Simulation summary

crystal & space group & system & theory & result & expt. \\
\hline
In2 S2 Te3 & C2/m & - & r2SCAN+rVV10 & volume 30.3 Å³ per atom & - \\
Ge3Te4 & R-3m & - & r2SCAN, from the Fermi surface & mean plasma frequency in r2SCAN 4.47 eV & - \\
Co4 Fe8 Se9 Te3 & Pm & - & DFT (r2SCAN) & density 5.32 g/cm³; energy above competing phases 39 meV/atom; cohesive energy 3.88 eV/atom & - \\
Ag2 Ba1 & P6/mmm & - & DFT (r2SCAN) & width of the hyperbolic range of photon energy 0.00 eV; chroma C* 6; lightness L* 81; redness a* -2; yellowness b* 6; least plasma energy over polarisations 3.27 eV & - \\
Ag1 Al1 Be3 O5 & P$\bar{3}$m1 & - & DFT (r2SCAN) & shear modulus 90 GPa; Young's modulus 236 GPa & - \\
Hg4 Ra3 Th1 & P4/mmm & - & DFT-PBEsol & shear modulus 17 GPa; Young's modulus 45 GPa & - \\
pyrochlore La2Hf2O7 & Fd-3m & temperature: 300 & Boltzmann equation in r2SCAN & mean lattice thermal conductivity at 300 K by the Boltzmann equation in r2SCAN 3.15 W/(m K); lattice thermal conductivity in its worst direction at 300 K by the Boltzmann equation in r2SCAN 3.15 W/(m K); ratio of the best direction's lattice thermal conductivity to the worst's at 300 K by the Boltzmann equation in r2SCAN 1.00; mean width of the phonons, as a share of their frequency, in r2SCAN at 300 K 4.1 %; share of the lattice thermal conductivity that is tunnelling between modes in r2SCAN at 300 K 19 % & - \\
Ac2O3 & C2/m & (201) surface & DFT (r2SCAN) & surface energy 0.87 J/m² & - \\
Mo3 S16 Te6 W8 & P321 & - & r2SCAN with independent particles and HSE06's gap, at long wavelengths & long-wave birefringence by independent particles 0.695; long-wave refractive index by independent particles 3.55 & - \\
Ga2 In1 Se4 & Cc & - & r2SCAN+rVV10 & formation energy -0.66 eV per atom & - \\
Hf1 Li1 S2 & Fd$\bar{3}$m & - & DFT (r2SCAN) & width of the clear window above the lowest plasmon 1.25 eV; width of the hyperbolic range of photon energy 0.00 eV; chroma C* 28; lightness L* 32; redness a* 14; yellowness b* -24 & - \\
Cu2 Li1 P3 S3 Si3 & P31m & - & DFT (r2SCAN) & density 3.13 g/cm³; energy above competing phases 42 meV/atom; cohesive energy 4.07 eV/atom & - \\
Co2 Cu1 O4 & I4$_{1}$/amd & - & r2SCAN+U & theoretical least direct gap 1.34 eV & Co2 Cu1 O4 (spinel, Fd-3m): optical gap = 1.38 eV (powder, direct transition, 32 nm crystallites, diffuse reflectance) \\
(010)-oriented Cr$_{2}$AlB$_{2}$ MAB phase surface & - & - & DFT (r2SCAN) & surface energy 2.37 J/m² & - \\
Al2 Fe1 Ga1 O6 & R3 & - & r2SCAN+U & largest atomic moment 3.94 μB; magnetisation 0.00 T; lead of parallel spins over the best other order -1 meV per magnetic atom & - \\
Ba1 Cl6 Zr1 & R$\bar{3}$ & - & DD-r2SCANH with spin-orbit coupling & theoretical band gap 6.50 eV & - \\
(11$\bar{1}$)-oriented Bi2 Pb3 Te6 surface & C2/m & - & r2SCAN+rVV10 & surface energy 0.34 J/m² & - \\
Cs1 La1 O4 Si1 & P2$_{1}$2$_{1}$2$_{1}$ & - & DFT (r2SCAN) & theoretical least direct gap 5.05 eV & - \\
Be1 N2 Si1 & R3m & - & DFT (r2SCAN) & volume 8.4 Å³ per atom & Be1 N2 Si1 (Pna21): volume = 8.36 Å³/atom (diffraction) \\
WB & Cmcm & spin-orbit: if heavy & Eliashberg theory (on r2SCAN's linear response, with PBEsol's spin-orbit correction) & coherence length without defects in r2SCAN, with any correction for spin-orbit coupling 39 nm; spread of the superconducting gap over the Fermi surface in r2SCAN, with any correction for spin-orbit coupling 36 %; product of λ and the phonons' mean square energy in r2SCAN, with any correction for spin-orbit coupling 813 meV² & - \\
MgSn4Te5 & C2/m & - & hybrid DFT (HSE06) & theoretical least direct gap 0.66 eV & - \\
SiBCP & R3m & - & DFT (r2SCAN) & density 3.02 g/cm³; cohesive energy 5.74 eV/atom & - \\
LiSrO & P4/nmm & (110) surface & DFT (r2SCAN) & surface energy 0.51 J/m² & - \\
sulvanite Cu3VS4 & P-43m & temperature: 300 & DFT (r2SCAN) & lattice thermal conductivity along c at 300 K by the Boltzmann equation in r2SCAN 8.72 W/(m K) & - \\